| Compound | Space group | Case | Functional | Result | experiment |
|---|---|---|---|---|---|
| Ti$_{3}$Ni$_{4}$As$_{4}$ | I$\bar{4}$2m | phosphorus-for-arsenic substitution (site 2 of 2), 1 out of 12 | r2SCAN | calculated widest gap near the Fermi level 0.892 eV; calculated gap between filled and empty levels 0.892 eV | - |
| post-perovskite magnesium metagermanate | - | phosphorus-for-oxygen substitution (4-fold site), 1 out of 18 | HSE06 | calculated widest gap near the Fermi level 1.960 eV; calculated gap between filled and empty levels 1.960 eV; net spin moment of the cell 1 μB; largest spin moment on one atom 0.458 μB | undoped MgGeO3 (Pbca): optical gap = 5.68 eV (polycrystal, 295 K, diffuse reflectance) |
| tantalum(V) oxide (Ta$_{2}$O$_{5}$) | Cmmm | - | B3PW91 | calculated widest gap near the Fermi level 3.885 eV; calculated gap between filled and empty levels 3.885 eV | Ta2O5 (phase not stated): band gap = 4.0 eV (n-type) |
| LiSrBO$_{3}$ | P2$_{1}$/c | calcium-for-strontium substitution, 1 out of 4 | PBE0 | calculated widest gap near the Fermi level 7.027 eV; calculated gap between filled and empty levels 7.027 eV | LiSrBO3 (P21/c): optical gap = 5.81 eV (powder, sol-gel phosphor host, Gd-doped samples studied, diffuse reflectance) |